DFT results

- GaAl3O6 (R3, rhombohedral), neutral missing O atom (VO) (site 1 of 2), pure-element reservoirs, 40-atom supercell: MACE-MPA-0 (machine-learned potential) formation energy 6.21 eV
- Al2AsP (P3m1), (11-20) surface, 3.9 Å film: HSE06@PBE ionization energy 6.29 eV
- In6PN5(10-10) (P31m, trigonal), 10.9 Å thin film: DFT (r2SCAN) electron affinity 4.47 eV
- In2GaAl3N6 (P3m1, trigonal), Se at the N position (SeN) (site 6 of 6), x_Se = 4.17%: DFT (r2SCAN) computed widest gap near the Fermi level 1.668 eV, computed gap between filled and empty levels 0.000 eV
- Nb5Te2S2 (C2/m): optB88-vdW density of states within about 0.4 eV of the Fermi level 0.568 states/eV per atom
- In2GaAlO6 (P-6m2), neutral In vacancy, 30-atom cell: DFT-PBEsol net spin moment of the cell 3 μB, largest spin moment on one atom 0.301 μB
- GeSi3(001) (C2/m, monoclinic), H-capped slab of thickness 6.7 Å: DFT-PBE surface energy relative to the bulk and H2 molecules 0.488 J/m²
- WCu5 (P6322, hexagonal): PET-OMat-S (machine-learned potential) volume 12.7 Å³ per atom
- Ru(10-10), 7.1 Å thin film: PW91 density of states within about 0.2 eV of the Fermi level 1.428 states/eV per atom
- ZrSnN2Cl2 (Pmm2, orthorhombic): DFT (LDA) volume 18.5 Å³ per atom
- NaMnAs (P4/nmm): DFT-PBEsol lattice constant a 4.023 Å, lattice constant c 7.034 Å; vs experiment: a = 4.199 Å (powder, 14 K, neutron diffraction)
- SrAlGe(11-20) (P-6m2, hexagonal), 8.6 Å thin film: PBEsol+SOC density of states within about 0.2 eV of the Fermi level 0.500 states/eV per atom
- SrLa2O4 (Cmcm, orthorhombic): DFT-PBEsol (remark: doubtful: it includes the strain energy of another functional's geometry) formation energy -3.21 eV per atom
- chalcopyrite NaPN2(110) (I-42d, tetragonal), 8.8 Å thin film: DFT (LDA) ionization energy 5.51 eV
- Ta2NbVO10 (Pm, monoclinic): DFT (r2SCAN) mean distance from Ta to its 5 nearest neighbours 1.929 Å, mean distance from V to its 5 nearest neighbours 1.811 Å
- LiNiO2(001) (I41/amd, tetragonal), 4.2 Å thin film: DFT-PBEsol (remark: doubtful: it includes the strain energy of another functional's geometry) surface energy 1.42 J/m²